Computed values

GaCl3 (C2/m, No. 12) was studied in RPBE (remark: it relaxed far from the starting structure), where its calculated band gap equals 4.24 eV.
CdCl2-type NiI2 was studied in MS2, where its energy of formation equals -0.31 eV per atom. As measured, it has a formation enthalpy of -96.4 kJ/mol (at 298 K, from a review of thermodynamic data).
Within revPBE+D3, half-Heusler ZrCoSb (F-43m, No. 216) is found to have a lattice constant a of 5.999 Å. As measured, it has a = 6.068 Å (half-Heusler).
brucite Mg(OH)2 (P-3m1) was studied in HSE06+D3, where its calculated least direct gap equals 6.56 eV.
Within r2SCAN, NaCl-type LaTe is found to have an elastic constant C33 of 145 GPa, an elastic constant C44 of 9.6 GPa and an elastic constant C66 of 9.6 GPa.
ZnIn2Te4 (I-4) (on the r2SCAN+rVV10 structure) was studied in an optimally tuned hybrid with spin-orbit coupling, where its calculated band gap equals 1.64 eV. As measured, it has a band gap of 1.4 eV (indirect, photoconductivity).
Within RPBE, andradite garnet Ca3Fe2Si3O12 (remark: in its own antiferromagnetic order) is found to have a net moment of 0.00 μB per atom.
Within HSE06, RhSb3 (Im-3) is found to have a calculated band gap of 0.17 eV.
rock-salt BaSe was studied in optB88-vdW, where its isotropic shear modulus equals 22.5 GPa, its isotropic Young's modulus equals 56.7 GPa, its isotropic Poisson's ratio equals 0.260, its elastic constant C11 equals 92.0 GPa, its elastic constant C12 equals 13.0 GPa and its elastic constant C13 equals 13.0 GPa.
Within r2SCAN+D3, AlB2-type TaB2 is found to have an elastic constant C33 of 471 GPa, an elastic constant C44 of 232 GPa and an elastic constant C66 of 247 GPa.
Within PBE+D3, thenardite (Na2SO4) (Fddd) is found to have an energy of formation of -1.88 eV per atom. In the lab, it shows a formation enthalpy of -1384.5 kJ/mol (298 K).
zabuyelite (Li2CO3) (C2/c) was studied in vdW-DF-cx, where its lattice constant a equals 8.409 Å, its lattice constant b equals 5.027 Å, its lattice constant c equals 6.188 Å and its cell angle β equals 114.52 degrees. Experiment gives it a = 8.345, b = 4.975, c = 6.16 Å (4 K, neutron powder diffraction, on the paper's own axes).